Simulation summary

LaMnO3 (Pnma) / HSE06 hybrid DFT / computed least direct gap 2.99 eV / density 6.52 g/cm³ [observed: density = 6600 kg/m³ (298 K, from lattice constants)]
HgZnBiI (Pmma) / HSE06+D3 / computed least direct gap 1.01 eV / computed band gap with spin-orbit coupling 0.73 eV / density 7.85 g/cm³ / energy above competing phases 121 meV/atom
ordered Hf0.5Zr0.5O2 (P-4m2) / HSE06 hybrid DFT / volume 11.1 Å³ per atom
Cr2NbO3 (P4/mmm), (111) surface / r2SCAN meta-GGA / surface energy 1.43 J/m²
CsNO3 (P31) / r²SCAN+rVV10 / volume 16.8 Å³ per atom [observed: volume = 18.00 Å³/atom (diffraction)]
ZrSn2 (Fddd), (311) facet / r2SCAN meta-GGA (remark: on (311), next to Sn and Zr) / energy of H2's fragments side by side in r2SCAN -0.02 eV
ZnMoO4 (I-4) / r2SCAN meta-GGA / volume 25.0 Å³ per atom [observed: ZnMoO4 (P-1): volume = 14.27 Å³/atom (diffraction)]
Ca3Y2Hf7In2Te5 (I4/mmm) / DFT (PBEsol) / volume 25.2 Å³ per atom